Calculated properties

In experiments on Au (Fm-3m), the C44 is 41.5 GPa (fcc, single crystal, 298 K), the Poisson's ratio is 0.423 (polycrystal, static optical interferometry), the longitudinal speed of sound is 3240 m/s (293 K, hard-drawn), the transverse speed of sound is 1.2 km/s (approximate) and the Debye temperature is 175 K (Bloch-Grüneisen fit to resistivity). PBEsol predicts that Au (gold) [#225] has a C44 of 35.08 GPa, a Poisson's ratio from the Hill-averaged bulk and shear moduli of 0.435, a longitudinal sound velocity v_l (polycrystalline) of 3.278 km/s, a v_t (polycrystal) of 1.110 km/s and a θ_D^el of 146.2 K.
PBEsol gives ordered In0.5Ga0.5N [#8] (uniaxial [001] strain of +3%) a d_max from N to its first coordination shell of 2.191 Å and a mean transverse strain ε_trans of -0.663 %.
TPSS gives La2ScFeO6 [P4/mmm] (at 9 GPa) a net magnetization of 0.21 μB/atom.
PBEsol predicts that Mg2CdO3 [C2/m] has a cell volume per atom of 10.7 Å^3/atom.
SCAN predicts that a 2D form of ordered MoS1.5Se0.5 (uniaxial strain ε_xx = -1.5%, x ∥ shortest lattice vector) has a computed E_gap of 1.73 eV.
HSEsol predicts that AlY2ScO6 [#187] (keeping the ScIn2AlO6 lattice) has a computed minimum vertical band gap of 4.648 eV.
In the lab, ZnGeAs2 (I-42d) shows a volume of 22.40 Å³/atom (diffraction). r2SCAN gives chalcopyrite zinc germanium arsenide a cell volume per atom of 22.5 Å^3/atom.
PBEsol gives RuSTe [#8] ((001) biaxial strain, ε = -1%) a cell volume per atom of 19.5 Å^3/atom.
As measured, unstrained Mn5O8 (C2/m) has a volume of 10.42 Å³/atom (diffraction). PBEsol predicts that Mn5O8 [#12] ((001) biaxial strain, ε = +2%) (remark: doubtful: this method may have relaxed the cell to another structure than the given one) has a cell volume per atom of 10.2 Å^3/atom.
revPBE+D3(BJ) gives ordered AlSe0.25S0.75 [#156] (keeping the Ga4SeS3 lattice) a hole effective mass (harmonic mean over directions) of 0.483 m₀.
r2SCAN predicts that LaScTa2O8 [P2] has a mean bond length between the La site and its 6 nearest neighbours of 2.398 Å.
PBE0@PBE gives ordered SnGe0.5Si1.5N4 [#6] ((010) biaxial strain, ε = -1%) a computed E_gap of 4.00 eV.
PBEsol predicts that ordered Hf0.5Zr0.5O2 [#59] ((001) biaxial strain, ε = +1%) has a d_max from Zr to its first coordination shell of 2.082 Å and a perpendicular strain ε_⊥ along the (001) normal of -0.396 %.
revTPSS predicts that a 2D form of ordered GaSe0.5S0.5 (ε = +2% along the shortest lattice translation, zero transverse strain) has an average electron effective mass of 0.19 m₀.
HSE06@PBE predicts that SnGeSiN4 [#6] (-3.6% equibiaxial strain in (100), other strain components zero) has a computed E_gap of 3.29 eV.
GLLB-SC gives a 2D form of InSbSe2Te a computed minimum vertical band gap of 1.657 eV.
LDA gives SnNiCuAg [#160] (remark: doubtful: it includes the strain energy of another functional's geometry) an enthalpy of formation of 0.10 eV atom⁻¹.
PBE+U gives Sr2Ca2Mn3F14 [P-62m] a unit cell dimension a of 6.743 Å and a lattice parameter c of 7.359 Å.
MACE-MPA-0+D3(BJ) (machine-learned potential) gives a 2D form of NbAlAs2Br2 (in-plane strain: -0.8%, biaxial) a strain energy E_s of 0.446 meV/atom and a mean in-plane 2D stress (positive = tensile) of -0.250 N/m.
PBEsol predicts that ordered Ga0.2Al0.8P [#160] (+3% equibiaxial strain in (0001), other strain components zero) has an average electron effective mass of 0.34 m₀.
PBEsol gives CrAgF3 [#140] (ferromagnetically ordered) an enthalpy of formation of -1.65 eV atom⁻¹.
PBEsol gives AgLiP2Se6 [#5] a hole effective mass (harmonic mean over directions) of 0.419 m₀.
PET-OMat-S (machine-learned potential) gives Cu5NiSn2 [Pm] a bulk modulus B of 116 GPa.
Measurements on CdO (Fm-3m) find a Debye temperature of 450 K. MACE-MPA-0 (machine-learned potential) predicts that B1 cadmium oxide has a longitudinal sound velocity v_l (polycrystalline) of 4.780 km/s, a v_t (polycrystal) of 2.318 km/s and a θ_D^el of 325.0 K.
HSE06@PBE gives Al4N3P [#6] ((001) biaxial strain, ε = +1.5%) a computed minimum vertical band gap of 1.426 eV.
PBE+D3(BJ) gives ordered AlSe0.5S0.5 [#160] a wavenumber of the lowest-lying optical phonon at the Brillouin zone centre (negative if imaginary) of 73.43 cm-1.
Experimentally, unstrained AgNbO3 (Pbcm) has a band gap of 2.8 eV (polycrystal, UV-vis absorption). PBE gives AgNbO3 [P4/mbm] (+1% biaxial strain in the (001) plane) a computed minimum vertical band gap of 0.914 eV.
r2SCAN0 predicts that TiSnO4 [#141] has a computed minimum vertical band gap of 5.622 eV.
PBE predicts that HfNiGe2Si2 [F222] (at 3 GPa) has a d_max from Ge to its first coordination shell of 2.834 Å and a volumetric strain of -2.462 %.
PBEsol predicts that Ni2PdPt3Fe2 [#25] (uniaxial [001] strain of -1.6%) has a d_max from Pd to its first coordination shell of 2.735 Å and a mean transverse strain ε_trans of 0.626 %.
vdW-DF-C09 gives TaNbN2 [P-6m2] a cell volume per atom of 10.5 Å^3/atom.
PBE predicts that Al2CuNi [#123] ((100) biaxial strain, ε = +0.5%) has an average DOS within approximately ±0.2 eV of the Fermi level of 0.227 states/eV per atom, an average Fermi velocity of 9.219 10⁵ m/s, a strain energy E_s of 0.340 meV/atom and a half-trace of the in-plane stress tensor (compression negative) of 0.896 GPa.